Pb2SnGeF8 (P4mm) | vdW-DF | direction-averaged hole mass mh (harmonic mean) 3.711 m_0
W4SeS7 (R3m), +1% biaxial (0001) strain at constant perpendicular cell length | PBE+D3(BJ) | lowest q = 0 optical phonon frequency ν_opt (minus sign if imaginary) 122.9 cm⁻¹ | mean electronic dielectric constant ε∞ 12.03
rutile titania | DFT-PBE | mean electronic dielectric constant ε∞ 7.783 | directionally averaged long-wavelength refractive index 2.790; vs observed: electronic permittivity = 6.34 (average over crystal directions), refractive index = 2.616 (rutile, at 589 nm, lower of two principal indices)
CrVP2 (Imm2) | SCAN (remark: doubtful: it includes the strain energy of another functional's geometry) | ΔEf -0.59 eV atom⁻¹
CdZn9 (Amm2), at 2.5 GPa | DFT-r2SCAN | mean density of states in a window of roughly ±0.2 eV centred on EF 0.217 states/eV per atom
In2GaAlSb4 (P3m1) | DFT-PBEsol | mean atomic volume 32.6 Å³/atom
gallium(II) selenide (GaSe), freestanding sheet, uniaxially strained by +1.5% along a shortest lattice vector, transverse dimensions unchanged | DFT-r2SCAN (remark: without LO-TO splitting) | ω_max(Γ) 306 cm⁻¹
CoCuSi2 (Pmn2_1) | DFT-PBE | mean density of states in a window of roughly ±0.2 eV centred on EF 0.357 states/eV per atom